DFT results

Calculations on BaLaGaO4 in I4mm (+3% uniaxial strain along [001]) with DFT (PBE) yield a lowest optical phonon at the zone centre (negative if imaginary) of 80.01 cm⁻¹, a mean electronic relative permittivity of 4.734, a long-wavelength refractive index (mean over directions) of 2.176 and a birefringence (extraordinary less ordinary index) of 0.091.

With PET-OMat-S (machine-learned potential), we obtain for Ca2BiTaO6 in P4/mmm, #123 (external pressure of 12 GPa) a volume of 14.0 Å³/atom.

With SevenNet-0 (machine-learned potential), we obtain for ordered Sc0.75Ga0.25N in P4/mmm, #123 a bulk modulus of 226 GPa.

Calculations on Ba2FeTaO6 in P4/mmm (+1.5% shear strain between [001] and [110]) with DFT-LDA yield a magnetic moment of 0.32 μB/atom.

With GW (G₀W₀@PBE), we obtain for NaO in Immm (-3.6% biaxial strain in the (010) plane, other dimensions held) a calculated smallest direct gap of 5.456 eV.

Calculations on CoMn in R-3m with DFT (PBEsol) (remark: doubtful) yield a volume of 10.1 Å³/atom.

Measurements on TaS2 (P-3m1) find a density of 7.1 g/cm³ (1s, pycnometry) and a = 3.365 Å (1T). Calculations on 1T-TaS2 in P-3m1, #164 with PBE+D3(BJ) yield a density of 7.342 g/cm³, a mean distance to the nearest neighbour of 2.466 Å, a lattice constant a of 3.327 Å, a lattice constant c of 5.783 Å and a shortest distance from Ta to another atom of 2.466 Å.

With DFT (PBE), we obtain for Sr2MnCoO6 in P4/mmm (-0.5% biaxial strain in the (110) plane) a strain normal to the (110) plane of 0.316 %.

With rigid-ion Morse (force field), we obtain for Ba2SnTiO6 in P4/mmm, #123 (ε_biax = -0.5% in the (110) plane) an energy relative to the unstrained cell of 0.695 meV/atom and a mean in-plane stress, positive in tension of -1.668 GPa.

Calculations on Ba2HfTiSe6 in P-3m1 with DFT (PBEsol) yield a volume of 26.0 Å³/atom.

Calculations on CaMnAsBi in I4/mmm, #139 with r2SCAN meta-GGA yield a largest spin moment on one atom of 3.906 μB.

With GW (G₀W₀@PBE), we obtain for ordered Hf0.75Zr0.25O2 in Amm2, #38 a calculated smallest direct gap of 6.161 eV.

With DFT (PBEsol), we obtain for InSc3N4 in C2/m a formation energy of -1.50 eV/atom.

Measurements on In0.25Ga0.75N (alloy, wurtzite, P63mc) find a band gap of 2.71 eV (film, spectroscopic ellipsometry). Calculations on ordered In0.25Ga0.75N in Pm, #6 (uniaxial [010] strain of +2%, laterally clamped) with HSE06@PBE yield a calculated smallest direct gap of 1.878 eV.

With r2SCAN meta-GGA, we obtain for C15 LaAl2 (external pressure of 1.5 GPa) (remark: without LO-TO splitting) a highest zone-center phonon of 326 cm-1.

Calculations on Pb2HfTiO6 in P4mm, #99 (ε_biax = +1.6% in the (001) plane) with MACE-MPA-0 (machine-learned potential) yield a volume of 13.9 Å³/atom.

With GW (G₀W₀@PBE), we obtain for FeB2 in Pnma, #62 (ε_biax = -2% in the (010) plane) a calculated band gap of 0.46 eV.

With r2SCAN meta-GGA, we obtain for PbSrHf2O6 in P4mm, #99 a volume of 14.1 Å³/atom.

With PET-OMat-S (machine-learned potential), we obtain for PdNi3 in Fm-3m, #225 (remark: doubtful: the cell is unstable against strain in DFT) an elastic constant C11 of 143.3 GPa, an elastic constant C12 of 203.5 GPa and an elastic constant C44 of 116.7 GPa.

With PW91, we obtain for Co3Au3Sb2 in P4mm, #99 a density of states within about 0.2 eV of the Fermi level of 0.975 states/eV per atom, a spin polarisation near the Fermi level of -41.16 % and a largest spin moment on one atom of 1.408 μB.

With r²SCAN+D3(BJ), we obtain for NdAuCd in P63/mmc (remark: doubtful: the run may have ended in a false, metastable or unconverged electronic or spin state) a density of states within about 0.2 eV of the Fermi level of 0.883 states/eV per atom, a spin polarisation near the Fermi level of 28.64 % and a largest spin moment on one atom of 2.894 μB.

Experimentally, HfCo2 (Fd-3m) has a volume of 13.68 Å³/atom (diffraction). Calculations on HfCo2 in Fd-3m, #227 with r2SCAN meta-GGA (remark: doubtful) yield a volume of 13.6 Å³/atom.

Calculations on Nd2O2Se in P-3m1 (-2% biaxial strain in the (0001) plane) with DFT (PBE) yield a spin polarisation near the Fermi level of 100 %, a largest spin moment on one atom of 2.864 μB and a mean in-plane stress, positive in tension of -3.268 GPa.

With PBEsol+D4, we obtain for KNa2AgO2 in I4mm, #107 (remark: without LO-TO splitting) a highest zone-center phonon of 539 cm-1.